Computed values

## orthorhombic LaAuZn$_2$Al intermetallic in Imm2
hybrid DFT (HSE06) results
remark: doubtful: it includes the strain energy of another functional's geometry
formation energy per atom: -0.55 eV per atom

## hexagonal ScAg$_5$ intermetallic in P-62m
PET-OMAD-S (machine-learned potential) results
formation energy per atom: -0.15 eV per atom

## CoPt2Cu3 in Cmcm
SOGGA results
formation energy per atom: -0.02 eV per atom

## CuAg in Fd-3m
DFT (PBEsol) results
formation energy per atom: 0.13 eV per atom

## tetragonal zinc zirconium nitride ZnZrN$_2$ in I-42d
DFT (r2SCAN) results
formation energy per atom: -1.03 eV per atom

## monoclinic lanthanum sulfide La$_2$S$_3$ in C2/m
DFT (r2SCAN) results
formation energy per atom: -2.41 eV per atom
measured: La2S3 (phase not stated): formation enthalpy = -289 kcal/mol (298 K)

## CoPt in Pmma
r2SCAN+rVV10 results
remark: not the ground state
formation energy per atom: -0.11 eV per atom
measured: CoPt (P4/mmm): formation enthalpy = -25 kJ/mol (thermochemical compilation)

## Mg3WN3 in Cmcm
DFT (r2SCAN) results
formation energy per atom: -0.76 eV per atom

## trigonal SnNbSSe$_3$ in P3m1
SOGGA results
remark: doubtful: it includes the strain energy of another functional's geometry
formation energy per atom: -0.50 eV per atom

## SrPtP in P-6m2
MACE-MPA-0 (machine-learned potential) results
formation energy per atom: -1.12 eV per atom

## monoclinic cesium sodium scandium selenide CsNa$_2$Sc$_3$Se$_6$ in Cm
AM05 results
formation energy per atom: -1.49 eV per atom

## tetragonal Ta$_2$Co intermetallic in I4/mcm
DFT-LDA results
formation energy per atom: -0.29 eV per atom

## SrTeF6 in C2/m
DFT (r2SCAN) results
formation energy per atom: -2.88 eV per atom

## tetragonal LaPd$_4$Zn$_2$ intermetallic in I4/mmm
DFT (r2SCAN) results
formation energy per atom: -0.67 eV per atom

## rhombohedral Sc$_2$Cu$_3$In$_2$ intermetallic in R-3m
hybrid DFT (HSE06) results
formation energy per atom: -0.21 eV per atom

## rhombohedral titanium vanadium oxide TiV$_3$O$_6$ in R3
hybrid DFT (HSE06) results
formation energy per atom: -2.87 eV per atom

## monoclinic Pt$_2$ZrS$_2$Se$_4$ in C2/m
rVV10 results
formation energy per atom: -0.73 eV per atom

## YAgSi in P-6m2
OFR2 results
formation energy per atom: -0.55 eV per atom

## rhombohedral indium gallium oxide In$_3$GaO$_6$ in R3
DFT-LDA results
remark: doubtful: it includes the strain energy of another functional's geometry
formation energy per atom: -1.99 eV per atom

## tetragonal TaTi$_3$CN$_3$ in P4/mmm
WC results
remark: doubtful: it includes the strain energy of another functional's geometry
formation energy per atom: -1.74 eV per atom

## monoclinic Ca$_4$PI$_5$ in C2/m
DFT-LDA results
formation energy per atom: -1.90 eV per atom

## InGaAl2P3As in Cm
r2SCAN+rVV10 results
remark: doubtful: it includes the strain energy of another functional's geometry
formation energy per atom: -0.55 eV per atom

## LaAt3 in Cmcm
r2SCAN+D3(BJ)-ATM results
remark: doubtful: it includes the strain energy of another functional's geometry
formation energy per atom: -1.81 eV per atom

## W3Nb in Cmcm
PET-OMAD-S (machine-learned potential) results
formation energy per atom: -0.03 eV per atom

## rhombohedral zirconium titanium sulfide Zr$_3$TiS$_8$ in R-3m
r2SCAN+D3(BJ) results
formation energy per atom: -1.78 eV per atom

## trigonal Sc$_3$As$_2$S in P-3m1
MS0 results
formation energy per atom: -1.66 eV per atom

## trigonal Nb$_4$W$_3$Mo$_2$ intermetallic in P-3m1
PET-OMAD-S (machine-learned potential) results
formation energy per atom: -0.08 eV per atom

## tetragonal Ta$_3$W$_2$ intermetallic in I4/mmm
RPA@r2SCAN results
formation energy per atom: -0.06 eV per atom

## monoclinic Sr$_5$SeS$_3$Te in Cm
BEEF-vdW results
formation energy per atom: -2.12 eV per atom

## In2PbGeI4Br2 in Cm
DFT-LDA results
formation energy per atom: -0.81 eV per atom

## rhombohedral cesium rubidium magnesium hydride Cs$_2$RbMg$_3$H$_9$ in R-3m
r2SCAN+SOC results
formation energy per atom: -0.33 eV per atom

## orthorhombic lanthanum indium silver sulfide La$_2$In$_3$AgS$_8$ in Imm2
hybrid DFT (HSE06) results
formation energy per atom: -1.16 eV per atom